| Crystal | Symmetry | System | Theory | Atomic volume [A^3/atom] | expt. |
|---|---|---|---|---|---|
| InAsSe | P21/m | - | r²SCAN+rVV10 | 26.0 | - |
| Zr14Al28C35N | R3 | no spin | DFT (r2SCAN) | 11.8 | - |
| YZr4N4 | C2/m, no. 12 | - | r²SCAN+rVV10 | 13.9 | - |
| wurtzite zinc(II) oxide | P63mc, no. 186 | - | DFT (r2SCAN) | 11.8 | volume 11.90 Å³/atom (298 K, diffraction) |
| SrHfN2 | P4/nmm, no. 129 | - | DFT (r2SCAN) | 16.7 | - |
| SrCu4Sn2 | I4/mcm | - | DFT (PBEsol) | 18.1 | - |
| Ru2TiGe | Fm-3m | - | r²SCAN+rVV10 | 13.7 | - |
| TlAgTe | Pnma, no. 62 | - | r²SCAN+rVV10 | 27.8 | volume 27.63 Å³/atom (diffraction) |
| MgZn2N2 | P-3m1, no. 164 | - | HSE06+D3 | 10.5 | - |
| In2SnTe | I-42d, no. 122 | - | hybrid DFT (HSE06) | 36.5 | - |
| Ti2FeRu4RhB2 | P4/mbm, no. 127 | - | DFT (r2SCAN) | 12.4 | - |
| Mg31Ru32AsP32 | Cm, no. 8 | - | DFT (r2SCAN) | 14.6 | - |
| Gd3YO6 | R-3, no. 148 | - | r²SCAN+rVV10 | 15.4 | - |
| Pd3Sn2Sb | Pnma, no. 62 | - | r²SCAN+rVV10 | 19.9 | - |
| LiB6C | Amm2 | - | DFT (r2SCAN) | 7.4 | - |
| LiLa12Ag3Ge4S28 | P3, no. 143 | - | r²SCANh | 23.2 | - |
| Ni4Pb3Sn | Pmmn, no. 59 | - | DFT (r2SCAN) | 18.2 | - |
| BaEuZr2O6 | P4/mmm, no. 123 | - | hybrid DFT (HSE06) | 14.4 | - |
| InSb15Br48 | Cm, no. 8 | - | HSE06+D3 | 32.2 | - |
| SmThN2 | R-3m | - | DFT (r2SCAN) | 16.8 | - |
| CaCu4Al2 | I4/mmm, no. 139 | - | DFT (r2SCAN) | 14.8 | - |
| Sr3Ga2P4 | C2/c | - | DFT (r2SCAN) | 24.9 | - |
| anti-K2NiF4-type Ca4As2O | - | - | r²SCAN+rVV10 | 22.3 | - |
| HgZnS2 | I-42d | - | DFT (r2SCAN) | 22.5 | - |